When Fe3Pd2Pt2Ni [I4mm] (1 + 1 superlattice) is calculated with GGA-PBEsol, the net magnetization is 1.37 μB/atom.

We ran PET-OMat-S (machine-learned potential) on K2 S1 Se1 Tl2 [P2_1/c] (2 + 2 superlattice) and found that its polycrystalline shear modulus in the Voigt-Reuss-Hill approximation is 7.01 GPa, its Young's modulus E in the Hill approximation is 17.80 GPa, its Poisson's ratio (Voigt–Reuss–Hill average) is 0.270, its polycrystalline longitudinal sound velocity is 2.130 km/s, its isotropic aggregate VS is 1.196 km/s and its elastic-constant Debye temperature TD is 122.6 K.

We ran r²SCAN on NiAs-type IrSn and found that its heat of formation is -0.27 eV/atom.

When Mn [P6/mmm] is calculated with PET-OMat-S (machine-learned potential), the volume is 10.8 Å³/atom. Measurements on Mn (I-43m) find a volume of 12.21 Å³/atom (298 K, diffraction).

We ran LAK on Y4AgAuMg2 [P4/mmm] (1 + 1 superlattice) and found that its DOS near EF (about ±0.4 eV) is 0.757 states/eV per atom.

When delafossite AgAlO2 [R-3m] is calculated with vdW-DF2 (remark: doubtful), the reciprocal of the direction-averaged inverse hole effective mass is 1.143 mₑ.

We ran HSE on Bi1 Ni3 [Pm-3m] and found that its theoretical bandgap is 0.00 eV.

We ran GGA-PBEsol on Ti4CrMoCo2 [P4/mmm] (1 + 1 superlattice) and found that its net magnetization is 0.04 μB/atom.

When rocksalt potassium chloride is calculated with r²SCAN, the average ε∞ is 2.248, the polarization-averaged long-wavelength refractive index is 1.499 and the optical anisotropy Δn (ne − no) is 0.000. In the lab, it shows an electronic permittivity of 2.17 (rocksalt, long-wavelength electronic) and a refractive index of 1.47 (sylvite, at 5000 nm).

We ran HSE03 on La1 Pt4 [I4/mmm] and found that its DOS near EF (about ±0.4 eV) is 0.862 states/eV per atom.

We ran PET-OMat-S (machine-learned potential) on Hf3Nb3Sn2 [R-3] (2 + 2 superlattice) and found that its volume is 20.3 Å³/atom.

When Al1 Ga1 Sn4 Y4 [Pmmm] (1 + 1 superlattice) is calculated with GGA-PBEsol, the DOS near EF (about ±0.4 eV) is 0.492 states/eV per atom.

When C1 Co1 Fe1 [P2/m] (1 + 1 superlattice) is calculated with GGA-PBEsol, the mean nearest-neighbour (NN) distance of cobalt for a coordination number of 3 is 1.878 angstrom and the mean nearest-neighbour (NN) distance of iron for a coordination number of 3 is 1.899 angstrom.

We ran PBEsol+DMFT on anti-CdI2-type dititanium oxide and found that its largest long-lived d-shell local moment in the paramagnetic state is 0.034 Bohr magnetons, its largest instantaneous d-electron local moment is 1.575 Bohr magnetons and its mass enhancement m*/m is 1.220.

When HZO [Pm] (3 + 3 superlattice) is calculated with HSE, the volume is 11.2 Å³/atom.

We ran GGA-PBEsol on Co1 Fe1 Ni2 Pt2 [P-6m2] (1 + 1 superlattice) and found that its volume is 12.3 Å³/atom.

We ran r²SCAN on AgAuIn4 [P-6m2] (3 + 3 superlattice) and found that its theoretical density is 9.260 g/cc, its mean distance to the closest neighbouring atom is 2.870 angstrom, its lattice parameter along the a axis is 3.460 angstrom, its c is 39.65 angstrom, its mean nearest-neighbour (NN) distance of silver for a coordination number of 6 is 2.903 angstrom and its mean nearest-neighbour (NN) distance of gold for a coordination number of 6 is 2.837 angstrom.

When Au1 Ga2 In1 La1 [Imm2] is calculated with HSE, the heat of formation is -0.68 eV/atom.

We ran GGA-PBEsol on C1 N2 Ti6 [P-31m] and found that its heat of formation is -1.17 eV/atom.

We ran r²SCAN on Au1 Sn2 Sr1 [Cmcm] and found that its heat of formation is -0.61 eV/atom.

When Ag2 B1 [P6_3/mmc] is calculated with GGA-PBEsol, the K0 is 130 GPa.

We ran vdW-DF3-opt1 on PtWSe4 [R-3m] (2 + 2 superlattice) and found that its theoretical bandgap is 0.00 eV.

We ran r²SCAN on Ru4 Si1 V2 Zn1 [P4/mmm] (1 + 1 superlattice) and found that its theoretical density is 9.545 g/cc, its mean distance to the closest neighbouring atom is 2.559 angstrom, its lattice parameter along the a axis is 4.190 angstrom, its c is 5.943 angstrom, its mean nearest-neighbour (NN) distance of silicon for a coordination number of 8 is 2.549 angstrom and its mean nearest-neighbour (NN) distance of zinc for a coordination number of 8 is 2.588 angstrom.

When Au1 Ni1 Pt1 Zn1 [P4/mmm] (1 + 1 superlattice) is calculated with v2-sregTM, the DOS near EF (about ±0.4 eV) is 0.756 states/eV per atom, the spin polarisation in the vicinity of the Fermi level is -36.49 % and the largest local spin magnetic moment μ_spin is 0.490 Bohr magnetons.